DFT results

Formula; Space group; System; Functional; Cell volume per atom [Å³ per atom]; measured
Bi₄SnTe₇; P3̄m1; +0.75% biaxial strain parallel to (0001); GFN1-xTB (tight binding); 30; -
Ga₄InP₃As₂; R3m; +3% [0001] uniaxial strain; PET-OMAD-S (machine-learned potential); 23; -
WNbCsO₆; Imma; +3% biaxial strain parallel to (100); r2SCAN; 16; -
B2 NaCl; Pm-3m; -; PBE; 21; NaCl (Fm-3m): volume = 22.42 Å³/atom (295 K, diffraction)
Al₂Nb; Fm3̄m; -; r2SCAN; 20; -
WTi₂C₂Si; P6₃mc; -; PBE; 12; -
WSSe; P6̄m2; -2.4% biaxial strain parallel to (0001); PBE+D3(BJ); 18; -
Be₃HgS₂Se₂; Pmm2; +2% biaxial strain parallel to (010); PET-OMAD-S (machine-learned potential); 18; -